Calculated properties

- ferrotapiolite (ferrous tantalate), antiferromagnetic order between adjacent (001) planes: r2SCAN meta-GGA magnetic moment per atom 0.0 μB per atom
- CoSi₂ (cobalt disilicide) (space group I4/mmm): GFN1-xTB (tight binding) energy relative to the fluorite phase 304.2 meV atom⁻¹
- δ-WN (space group P-6m2), -1% biaxial strain in the (0001) plane: WC near-Fermi-level density of states (DOS, window half-width ≈ 0.2 eV) 0.478 states/eV per atom, Fermi-surface average of vF 7.553 10⁵ m/s, E(ε) − E(0) 4.548 meV atom⁻¹, average in-plane normal stress (+ tensile, − compressive) -7.200 GPa
- Al₂NbTi (space group P4/mmm): BLYP theoretical electronic band gap 0.0 eV
- LiMnAsO₄ (lithium manganese arsenate) (space group I4̄): DFT (PBE) a 4.979 Å, c 7.952 Å, theoretical density 3.383 g/cm^3, mean distance to the closest neighbouring atom 1.819 Å
- Al₆N₅P (space group Cm): HSEsol theoretical electronic band gap 1.6 eV
- Cs2HgF4 (space group I4/mmm), -3% biaxial strain in the (001) plane: GLLB-SC theoretical smallest valence-to-conduction band gap at the same k-point 5.409 eV
- Cu7Ni (space group Fm-3m), -2.4% biaxial strain in the (001) plane: DFT (PBEsol) volume 11 Å³ per atom
- face-centered cubic aluminium: EAM (force field) compression modulus 75 GPa [experiment: bulk modulus 70 GPa (typical value)]
- Ba₂H₃NO₆ (space group P6̄2m): WC volume 13 Å³ per atom [experiment: volume 13.09 Å³/atom (150 K, diffraction)]
- zinc-blende boron monophosphide (space group F4̄3m): r2SCAN meta-GGA (remark: without LO-TO splitting) top zone-centre optical mode 820 cm-1 [experiment: highest zone-centre phonon 794 cm⁻¹ (zinc blende, 300 K, Raman scattering)]
- Ni2Si (space group I4/mmm), on the lattice of Pt2Si: DFT (PBE) lowest zone-centre optic mode frequency (negative when imaginary) 113.0 cm-1